Simulation summary

WC predicts that a (111) surface slab of Pt (t ≈ 9 Å, outermost Pt atoms replaced with Pd) has a calculated energy gap of 0.00 eV.

WC predicts that PdAuSb$_4$ in P4/mmm, tetragonal has a calculated energy gap of 0.00 eV.

DFT (LDA) predicts that GaAl$_2$B$_2$N$_5$ in Imm2, orthorhombic has a calculated energy gap of 2.73 eV.

r2SCAN+rVV10 predicts that the (001) facet of Ti$_5$Co$_6$Ni in Immm, orthorhombic (17.8-Å-thick slab) has a calculated energy gap of 0.00 eV.

DFT-PBEsol predicts that the (110) facet of CoPdZn$_2$ in P4/mmm, tetragonal (4.1-Å-thick slab) has a calculated energy gap of 0.00 eV.

BEEF-vdW gives AlIn$_2$B$_3$P$_3$Sb$_3$ in P31m, trigonal a calculated energy gap of 0.53 eV.

HISS gives the (110) facet of CoCu$_2$Al$_2$ in I4mm, tetragonal (4.2-Å-thick slab) a calculated energy gap of 0.00 eV.

DFT-HSE06 gives the (10-10) facet of D019 WIr$_3$ (14.3-Å-thick slab) a calculated energy gap of 0.00 eV.

DFT-HSE06 gives the (110) facet of MgFe$_4$Rh$_5$ in P4/mmm, tetragonal (6.3-Å-thick slab) a calculated energy gap of 0.00 eV.

DFT-HSE06 predicts that Sr$_2$SnO$_4$ in Cmce, orthorhombic has a calculated energy gap of 4.67 eV. In the lab, it shows an optical gap of 4.6 eV (roughly, at an unstated temperature, by optical absorption).

HISS predicts that the (11-20) facet of Ca$_2$Mg$_2$Cu in R-3m, rhombohedral (5.2-Å-thick slab) has a calculated energy gap of 0.00 eV.

DFT (LDA) predicts that the (010) facet of CaLaCuTe$_3$ in P2$_1$/m, monoclinic (4.3-Å-thick slab) has a calculated energy gap of 1.63 eV.